Formula  Symmetry  System  Functional  V/N [A^3/atom]  experiment
LuAg  Pm-3m  -  MACE-MPA-0 (machine-learned potential)  22.7  -
orthorhombic Sc₃CoB₂C₂  #44  -1% biaxial strain in the (010) plane  PBEsol  11.5  -
rhombohedral ordered MgGe₀.₅Si₀.₅O₃  #146  -  PBE+U  9.6  -
rhombohedral MgO (magnesium oxide)  #166  +1.5% biaxial strain in the (0001) plane  rigid-ion Morse (force field)  9.8  unstrained MgO (Fm-3m): volume 9.35 Å³/atom (300 K, diffraction)
rock-salt GeS  Fm-3m  -  LDA  19.0  GeS (Pnma): volume 20.54 Å³/atom (diffraction)
half-Heusler ZrCoBi  -  +4.5% biaxial strain in the (110) plane  PBE  21.1  -
α-WSnO₄  -  +1% biaxial strain in the (100) plane  PBEsol  13.8  unstrained WSnO4 (Pnna): volume 13.65 Å³/atom (diffraction)
β-Ge3N4  P63/m  +1.2% biaxial strain in the (0001) plane  PET-OMat-S (machine-learned potential)  13.0  -
TaNb3P4  C2  -2% uniaxial strain along [100]  PET-OMAD-S (machine-learned potential)  15.4  -
Fe3Co2Ni  Cmmm  +1.5% uniaxial strain along [100]  PBEsol  11.0  -
c-boron nitride  -  -  rev-vdW-DF2  5.9  volume 5.91 Å³/atom (diffraction)
hexagonal CaHfFe₄  #187  spins ferromagnetic  PBEsol  14.2  -